Task: estimate the EAM (force field) result for intermetallic TaW5 (C2/m) (remark: without LO-TO splitting).
Answer: highest zone-center phonon 226 cm⁻¹

Q: What does MS-PBEl give for Cd substituting for In in InSn3 (I4/mmm) (1 in 9)?
A: The density of states within about 0.4 eV of the Fermi level is 0.512 states/eV per atom.

Q: What does DFT-r2SCAN give for a neutral missing iron atom in quadruple perovskite Cu3Fe4LaO12 (40-atom cell) (remark: doubtful: the cells may differ in a second way, such as a distortion that only some of them made, so their differences needn't come from the stated change)?
A: The density of states within about 0.4 eV of the Fermi level is 0.209 states/eV per atom, the spin polarisation near the Fermi level is -37.34 %, the net spin moment of the cell is 20.26 μB and the largest spin moment on one atom is 3.832 μB.

Q: What does DFT-PBEsol give for a neutral missing strontium atom (next to 4 Ba, 6 Ca and 2 Sr) in intermetallic Ba3Sr3Ca8 (P-1) (28-atom cell)?
A: The density of states within about 0.4 eV of the Fermi level is 1.401 states/eV per atom.

Task: estimate the PET-OMat-S (machine-learned potential) result for yttrium iridium aluminum boride (YIr3AlB) (P63/mmc).
Answer: volume 15.5 Å³ per atom

Q: What does DFT-r2SCAN give for Cu substituting for Si in 3C-SiC (F-43m) (1 in 27)?
A: The substitution energy is 5.18 eV.

Task: estimate the DFT-PBEsol result for a (010)-oriented Al4GaPAs4 surface (Cm) (8.0 Å film).
Answer: theoretical band gap 1.11 eV

Q: What does MACE-MPA-0 (machine-learned potential) give for Ti2CO (P4/mmm)?
A: The volume is 9.9 Å³ per atom.

Q: What does BEEF-vdW give for the (100) facet of barium zinc antimonide (BaZn2Sb2) (P4/nmm) (10.1 Å film) (remark: doubtful: it includes the strain energy of another functional's geometry)?
A: The surface energy is 0.39 J/m².

Q: What does DFT (LDA) give for a carbon dopant on a nitrogen site (site 2 of 2) in tantalum tungsten nitride (TaWN) (P31m) (1 in 9)?
A: The density of states within about 0.4 eV of the Fermi level is 0.498 states/eV per atom.

Q: What does DFT-r2SCAN give for a neutral missing copper atom (10-fold site) in magnesium copper arsenide (MgCuAs) (P3m1) (54-atom cell)?
A: The mean outward shift of the defect site's first shell of neighbours is -0.041 Å and the largest shift of a host atom is 0.208 Å.

Task: estimate the rVV10 result for a neutral missing molybdenum atom (site 2 of 2) in tungsten titanium molybdenum selenide (WTiMo2Se8) (Pmm2) (24-atom cell).
Answer: density of states within about 0.4 eV of the Fermi level 0.552 states/eV per atom

Task: estimate the DFT-HSE06 result for the (001) facet of lanthanum bismuth oxide (LaBiO4) (C2/c) (10.3 Å film).
Answer: surface energy 0.97 J/m²

Q: What does DFT (LDA) give for the (101) facet of magnesium scandium iridium boride (Mg2Sc2Ir4B) (I4/mmm) (18.7 Å film)?
A: The theoretical band gap is 0.00 eV.

Task: estimate the DFT-HSE06 result for Te substituting for S (site 2 of 4) in Mg2Cd3S4Se (Imm2) (1 in 20).
Answer: theoretical widest gap near the Fermi level 2.559 eV and theoretical gap between filled and empty levels 2.559 eV

Task: estimate the DFT-r2SCAN result for a (001)-oriented Y2OS2 surface (P21/c) (10.1 Å film).
Answer: electron affinity 3.32 eV

Task: estimate the PET-MAD-S 1.6 (machine-learned potential) result for a (100)-oriented MgBa2AsSb surface (Cmc21) (7.1 Å film).
Answer: surface energy 0.80 J/m²

When bulk RbIO3 (R3m) is measured, the band gap is 4.0 eV (powder).
Q: What does DFT (LDA) give for a (100)-oriented rubidium iodate surface (Pmn21) (12.6 Å film)?
A: The theoretical band gap is 3.27 eV.

Task: estimate the DFT-PBEsol result for intermetallic MoCu5 (P2/m).
Answer: density of states within about 0.4 eV of the Fermi level 0.546 states/eV per atom

Q: What does DFT-PBEsol give for Se substituting for Te in Pd5Ag2Te (I4mm) (1 in 4)?
A: The substitution energy is 0.60 eV.

Q: What does DFT-HSE06 give for the (10-10) surface of HfRhAs (P-62m) (11.4 Å film) (remark: doubtful: it includes the strain energy of another functional's geometry)?
A: The surface energy is 2.10 J/m².

Q: What does HLE17 give for intermetallic Ta5Ru6Pt (Immm)?
A: The density of states within about 0.4 eV of the Fermi level is 0.736 states/eV per atom.

Q: What does DFT-HSE06 give for CaLa2SnN (P2/m)?
A: The density of states within about 0.4 eV of the Fermi level is 0.363 states/eV per atom.

Task: estimate the DFT-PBEsol result for the neutral hydrogen self-interstitial in HAlSO5 (C2/c) (32-atom cell) (remark: doubtful: the cell's symmetry or starting geometry may have kept it from a lower structure).
Answer: largest shift of a host atom 0.523 Å

Q: What does DFT-PBEsol give for In substituting for Zn (site 2 of 2) in CdHgZn2Se4 (P1) (1 in 8)?
A: The theoretical gap between filled and empty levels is 0.000 eV.

Task: estimate the DFT (LDA) result for the (100) surface of AlB2P2As (C2) (5.1 Å film).
Answer: theoretical smallest direct gap 0.183 eV

Q: What does DFT-PBEsol give for a slab model of the (10-10) surface of intermetallic TiCr2 (about 8 Å thick, with Fe for the outermost Cr)?
A: The density of states within about 0.2 eV of the Fermi level is 1.165 states/eV per atom, the spin polarisation near the Fermi level is -1.71 % and the largest spin moment on one atom is 1.307 μB.

Task: estimate the DFT-PBEsol result for tin ditelluride (Pa-3).
Answer: formation energy -0.09 eV per atom

Task: estimate the BEEF-vdW result for CdInGaSe2Te2 (C2).
Answer: theoretical widest gap near the Fermi level 1.020 eV and theoretical gap between filled and empty levels 1.020 eV

Task: estimate the PET-OMat-S+D3(BJ) (machine-learned potential) result for Al3GaInAs3Sb2 (C222).
Answer: formation energy -0.18 eV per atom

Q: What does DFT-r2SCAN give for a carbon dopant on a nitrogen site in tungsten nickel nitride (W3Ni2N) (P4132) (1 in 4)?
A: The lattice constant a is 6.635 Å, the mean distance from the doped site to its 6 nearest neighbours is 2.086 Å and the change in volume per atom is 0.458 %.

Task: estimate the DFT-PBEsol result for SrCu4Sn2 (I4/mcm).
Answer: volume 18.1 Å³ per atom